DFT results

crystal & space group & system & method & remark & result & measured \\
\hline
Al8Mo3 & C2/m & - & r²SCAN+SOC & not checked against measurements; it has a gap in HSE06, so may be no metal & electron-phonon coupling constant λ 0.0700; transport electron-phonon coupling constant λ_tr (xx, along a) 0.0575; transport electron-phonon coupling constant λ_tr (yy, along b) 0.0574; transport electron-phonon coupling constant λ_tr (zz) 0.0551; logarithmic average phonon energy ω_log 29.1 meV & - \\
hexagonal NiSb & - & - & r²SCAN+SOC & not checked against measurements & electron-phonon coupling constant λ 0.283; transport electron-phonon coupling constant λ_tr (along a) 0.305; transport electron-phonon coupling constant λ_tr (along c) 0.345; logarithmic average phonon energy ω_log 14.5 meV & - \\
PtCd & P4/mmm & - & DFT-PBEsol & not checked against measurements & electron-phonon coupling constant λ 0.155; transport electron-phonon coupling constant λ_tr (along a) 0.169; transport electron-phonon coupling constant λ_tr (along c) 0.151; logarithmic average phonon energy ω_log 9.95 meV & - \\
Heusler Rh2CuSn & - & - & DFT-r2SCAN & not checked against measurements & electron-phonon coupling constant λ 0.102; transport electron-phonon coupling constant λ_tr 0.108; logarithmic average phonon energy ω_log 13.0 meV & - \\
C15 HfMo2 & - & - & r²SCAN+SOC & not checked against measurements & electron-phonon coupling constant λ 0.276; transport electron-phonon coupling constant λ_tr 0.284; logarithmic average phonon energy ω_log 18.6 meV & - \\
D0a MoNi3 & - & cell chosen so that a < b & DFT-r2SCAN & not checked against measurements & electron-phonon coupling constant λ 0.319; transport electron-phonon coupling constant λ_tr (along a) 0.343; transport electron-phonon coupling constant λ_tr (along b) 0.311; transport electron-phonon coupling constant λ_tr (along c) 0.336; logarithmic average phonon energy ω_log 21.8 meV & - \\
cubic Cu2ScAl & Fm-3m & - & DFT-r2SCAN & not checked against measurements & electron-phonon coupling constant λ 0.304; transport electron-phonon coupling constant λ_tr 0.317; logarithmic average phonon energy ω_log 15.2 meV & - \\
cubic LuGa3 & Pm-3m & - & r²SCAN+SOC & not checked against measurements & electron-phonon coupling constant λ 0.642; transport electron-phonon coupling constant λ_tr 0.651; logarithmic average phonon energy ω_log 12.7 meV & electron–phonon coupling constant 0.55 (cubic AuCu3-type, single crystal, by McMillan's formula, specific heat with McMillan inversion) \\
cubic ScRu3C & Pm-3m & - & DFT-PBEsol & not checked against measurements & electron-phonon coupling constant λ 0.265; transport electron-phonon coupling constant λ_tr 0.262; logarithmic average phonon energy ω_log 21.0 meV & - \\
L12 Al3Lu & - & - & DFT-PBEsol & not checked against measurements & electron-phonon coupling constant λ 0.262; transport electron-phonon coupling constant λ_tr 0.264; logarithmic average phonon energy ω_log 22.7 meV & - \\
L12 TiRh3 & - & - & DFT-PBEsol & not checked against measurements & electron-phonon coupling constant λ 0.385; transport electron-phonon coupling constant λ_tr 0.391; logarithmic average phonon energy ω_log 21.2 meV & - \\
hexagonal Li5Ni3N3 & P-62m & - & DFT-r2SCAN & not checked against measurements & electron-phonon coupling constant λ 0.0803; transport electron-phonon coupling constant λ_tr (along a) 0.0835; transport electron-phonon coupling constant λ_tr (along c) 0.0756; logarithmic average phonon energy ω_log 31.8 meV & - \\
B20 RhSi & P213 & - & DFT-r2SCAN & not checked against measurements & electron-phonon coupling constant λ 0.121; transport electron-phonon coupling constant λ_tr 0.121; logarithmic average phonon energy ω_log 24.1 meV & - \\
D011 Al3Ni & - & - & DFT-r2SCAN & not checked against measurements & electron-phonon coupling constant λ 0.328; transport electron-phonon coupling constant λ_tr (along a) 0.305; transport electron-phonon coupling constant λ_tr (along b) 0.341; transport electron-phonon coupling constant λ_tr (along c) 0.318; logarithmic average phonon energy ω_log 23.7 meV & - \\
LuOs2Si2 & I4/mmm & - & DFT-r2SCAN & not checked against measurements & electron-phonon coupling constant λ 0.382; transport electron-phonon coupling constant λ_tr (along a) 0.402; transport electron-phonon coupling constant λ_tr (along c) 0.430; logarithmic average phonon energy ω_log 15.6 meV & - \\
hexagonal SrAu5 & P6/mmm & - & DFT-PBEsol & not checked against measurements & electron-phonon coupling constant λ 0.335; transport electron-phonon coupling constant λ_tr (along a) 0.340; transport electron-phonon coupling constant λ_tr (along c) 0.328; logarithmic average phonon energy ω_log 6.89 meV & - \\
cubic LiRuGa2 & Fm-3m & - & DFT-PBEsol & not checked against measurements & electron-phonon coupling constant λ 0.682; transport electron-phonon coupling constant λ_tr 0.718; logarithmic average phonon energy ω_log 10.6 meV & - \\
tetragonal YRu2Si2 & I4/mmm & - & DFT-r2SCAN & not checked against measurements & electron-phonon coupling constant λ 0.289; transport electron-phonon coupling constant λ_tr (along a) 0.302; transport electron-phonon coupling constant λ_tr (along c) 0.307; logarithmic average phonon energy ω_log 21.3 meV & - \\
half-Heusler MgNiBi & - & - & DFT-PBEsol & not checked against measurements & electron-phonon coupling constant λ 0.279; transport electron-phonon coupling constant λ_tr 0.270; logarithmic average phonon energy ω_log 13.6 meV & - \\
cubic YMgCu4 & F-43m & - & r²SCAN+SOC & not checked against measurements & electron-phonon coupling constant λ 0.254; transport electron-phonon coupling constant λ_tr 0.255; logarithmic average phonon energy ω_log 15.7 meV & - \\
tetragonal LuPd2Si2 & I4/mmm & - & r²SCAN+SOC & not checked against measurements & electron-phonon coupling constant λ 0.422; transport electron-phonon coupling constant λ_tr (along a) 0.474; transport electron-phonon coupling constant λ_tr (along c) 0.423; logarithmic average phonon energy ω_log 14.9 meV & - \\
Heusler MgNi2In & - & - & RPBE & not checked against measurements & electron-phonon coupling constant λ 0.254; transport electron-phonon coupling constant λ_tr 0.272; logarithmic average phonon energy ω_log 11.2 meV & - \\
delta-Ni2Si & - & - & DFT-PBEsol & not checked against measurements & electron-phonon coupling constant λ 0.283; transport electron-phonon coupling constant λ_tr (along a) 0.303; transport electron-phonon coupling constant λ_tr (along b) 0.301; transport electron-phonon coupling constant λ_tr (along c) 0.309; logarithmic average phonon energy ω_log 18.4 meV & - \\
tetragonal LiBi & P4/mmm & - & RPBE & not checked against measurements & electron-phonon coupling constant λ 0.644; transport electron-phonon coupling constant λ_tr (along a) 0.762; transport electron-phonon coupling constant λ_tr (along c) 0.686; logarithmic average phonon energy ω_log 7.49 meV & electron–phonon coupling constant 0.66 (by McMillan's formula, inverted McMillan formula) \\